| formula | symmetry | system | method | remark | result | lab value |
|---|---|---|---|---|---|---|
| Fr3Ag3Sb2 | R-3m | Hg substituting for Ag, 1 in 12 | HSE06 | - | calculated largest gap near E$_F$ 1.621 eV; calculated E$_{LUMO}$ − E$_{HOMO}$ 0.000 eV | - |
| Ga$_3$Al$_5$P$_6$As$_2$ | Pm | - | HSE06 | - | calculated largest gap near E$_F$ 2.044 eV; calculated E$_{LUMO}$ − E$_{HOMO}$ 2.044 eV | - |
| alpha-MoO3 | Pnma | - | DD-PBE0 | - | calculated largest gap near E$_F$ 3.596 eV; calculated E$_{LUMO}$ − E$_{HOMO}$ 3.596 eV | optical gap 3.05 eV (approximate) |
| Ge11Si5 | P3m1 | - | HSE06 | - | calculated largest gap near E$_F$ 0.684 eV; calculated E$_{LUMO}$ − E$_{HOMO}$ 0.684 eV | - |
| orthorhombic SiSe$_2$ | Ibam | point defect Ru$_{\mathrm{Si}}$, 1 in 12 | HSE06+D3(BJ) | - | calculated largest gap near E$_F$ 1.464 eV; calculated E$_{LUMO}$ − E$_{HOMO}$ 1.464 eV; total spin magnetic moment of the cell 2 Bohr magnetons; maximum local spin moment 1.196 Bohr magnetons | undoped SiSe2 (phase not stated): band gap 2.4 eV |
| ordered Hg$_{0.25}$Zn$_{0.75}$O | Pmn2$_1$ | point defect Au$_{\mathrm{Hg}}$, 1 in 4 | HSE06 | - | calculated largest gap near E$_F$ 0.952 eV; calculated E$_{LUMO}$ − E$_{HOMO}$ 0.952 eV; total spin magnetic moment of the cell 1 Bohr magnetons; maximum local spin moment 0.351 Bohr magnetons | - |
| Ba$_2$LuInSe$_5$ | P2$_1$ | neutral point defect V$_{\mathrm{In}}$, 36-atom cell | PBEsol | doubtful: the moment doesn't fit the electron count, so bands are partly filled on this k-mesh | calculated largest gap near E$_F$ 1.047 eV; calculated E$_{LUMO}$ − E$_{HOMO}$ 0.000 eV | - |
| wurtzite-derived Mg$_2$PN$_3$ | - | point defect As$_{\mathrm{P}}$, 25% As | LDA | - | calculated largest gap near E$_F$ 3.325 eV; calculated E$_{LUMO}$ − E$_{HOMO}$ 3.325 eV | undoped Mg2PN3 (Cmc21): band gap 5.0 eV (powder, diffuse reflectance) |
| AlBNP | Pmc2$_1$ | neutral point defect B$_{\mathrm{Al}}$, 64-atom cell | HSE06 | - | calculated largest gap near E$_F$ 1.688 eV; calculated E$_{LUMO}$ − E$_{HOMO}$ 1.688 eV | - |
| Li2O | Fm-3m | K substituting for Li, 1 in 32 | HSE06 | - | calculated largest gap near E$_F$ 6.662 eV; calculated E$_{LUMO}$ − E$_{HOMO}$ 6.662 eV | undoped Li2O (Fm-3m): band gap 8.0 eV |
| Mg7CoGe6O21 | R-3 | middle pair | HSE06 | doubtful | calculated largest gap near E$_F$ 2.938 eV | - |
| Ga$_2$B$_3$N$_5$ | Cm | point defect Sn$_{\mathrm{Ga}}$ (site 1 of 2), 1 in 6 | r²SCAN | - | calculated largest gap near E$_F$ 2.511 eV; calculated E$_{LUMO}$ − E$_{HOMO}$ 0.000 eV | - |